DFT results

| compound | symmetry | system | expt. | functional | result |
|---|---|---|---|---|---|
| Ti2WSi2Ge4 | C2 | - | - | optB88-vdW | theoretical band-gap energy 0.00 eV |
| Ga3AlP4 | Cm | - | - | GFN1-xTB (tight binding) | cell volume per atom 22.2 A^3/atom |
| LaScO3 (lanthanum scandium oxide) | P3m1 | - | - | PBEsol | hole conductivity effective mass (directional harmonic mean) 1.968 m₀; C11 204.6 GPa; C12 155.2 GPa; C13 83.10 GPa; C33 144.2 GPa |
| fcc Pt | - | - | melting point = 1769 °C (freezing point) | PBEsol | mean density of states in a window of roughly ±0.2 eV centred on E_F 1.791 states/eV per atom; mean magnitude of the group velocity on the Fermi surface 4.367 10⁵ m/s; melting point 1832 K |
| Sc2GaAlO6 | Cm | - | - | PBEsol | effective mass of electrons 0.48 m₀ |
| TaVC (tantalum vanadium carbide) | P3m1 | - | - | PET-OMat-S (machine-learned potential) | lowest zone-centre optic mode frequency (negative when imaginary) 30.40 cm-1 |
| ordered Ba2Hf0.5Zr0.5PbO6 | P4/mmm | - | - | SevenNet-0 (machine-learned potential) | lowest zone-centre optic mode frequency (negative when imaginary) -115.1 cm-1 |
| Ti2CN | R-3m | (0001) in-plane biaxial strain of +1% | - | TPSS | mean density of states in a window of roughly ±0.2 eV centred on E_F 0.331 states/eV per atom; mean magnitude of the group velocity on the Fermi surface 5.936 10⁵ m/s |
| KTlBr2 (potassium thallium bromide) | P-3m1 | - | - | PW91 | hole conductivity effective mass (directional harmonic mean) 1.065 m₀ |
| alpha-LiAlO2 | R-3m | +1% uniaxial strain along [0001] | - | rigid-ion Morse (force field) | lowest zone-centre optic mode frequency (negative when imaginary) 283.2 cm-1 |
| Be2YN2Cl | P-6m2 | - | - | PBE | lowest zone-centre optic mode frequency (negative when imaginary) -30.23 cm-1; mean clamped-ion dielectric constant 6.227; mean long-wavelength refractive index 2.495 |
| rock-salt AgF | Fm-3m | - | band gap = 2.8 eV (4.8 K) | PW91 | theoretical band-gap energy 0.00 eV |
| ordered Zn0.5Cd0.5In2Se4 | C2 | -0.5% [001] uniaxial strain | - | r2SCAN | theoretical band-gap energy 1.42 eV |
| ordered Mg0.5Zn0.5Ga2O4 | F-43m | - | Mg0.5Zn0.5Ga2O4 (alloy, spinel, Fd-3m): optical gap = 4.75 eV (single crystal, optical absorption) | WC | theoretical smallest valence-to-conduction band gap at the same k-point 2.908 eV |
| Fe2Co3Au3 intermetallic | Pmmm | P = 16 GPa | - | PET-OMat-S (machine-learned potential) | cell volume per atom 12.5 A^3/atom |
| ordered GaP0.4As0.6 | I-4m2 | +1% [100] uniaxial strain | - | PBE | hole conductivity effective mass (directional harmonic mean) 0.107 m₀; E_strained − E_unstrained 0.719 meV atom⁻¹; σ (uniaxial, tension positive) 1.116 GPa |
| SrCrAlO4 (strontium chromium aluminum oxide) | C2 | - | - | r2SCAN | magnetic moment per atom 0.43 μB/atom |
| Ag3Pd3GaSb (silver palladium gallium antimonide) | R3m | - | - | PBE | crystallographic density D_x 9.998 g/cc; average nearest-neighbor distance 2.730 Å; a 4.606 Å; unit cell dimension c 22.63 Å; mean first-shell distance ⟨R⟩ for the Pd site 2.967 Å |
| ScFeO3 (scandium iron oxide) | R-3 | - | ScFeO3 (R3c): ordered moment = 3.71 μB (for Fe, roughly, at 5 K) | WC | highest spin moment of any atom 3.862 μB |
| K2LiOs2O6 (potassium lithium osmium oxide) | R-3 | -2.4% [0001] uniaxial strain | - | PBE | mean transverse normal strain 0.339 % |
| TaMo2N3 (tantalum molybdenum nitride) | P-3m1 | - | - | r2SCAN | E_f -0.67 eV atom⁻¹ |
| beta-tin Si | - | +1.5% [110] uniaxial strain | - | PBEsol | mean density of states in a window of roughly ±0.2 eV centred on E_F 0.357 states/eV per atom; mean magnitude of the group velocity on the Fermi surface 12.73 10⁵ m/s; E_strained − E_unstrained 1.691 meV atom⁻¹; σ (uniaxial, tension positive) 2.470 GPa |
| HfZrN2Br2 | - | sheet, +1.5% uniaxial strain in its plane, at right angles to a shortest lattice vector | - | LDA | EA 4.67 eV |
| ordered Cd0.25Mg0.75Se0.25Te0.75 | P4/mmm | - | - | PET-OMat-S (machine-learned potential) | cell volume per atom 26.0 A^3/atom |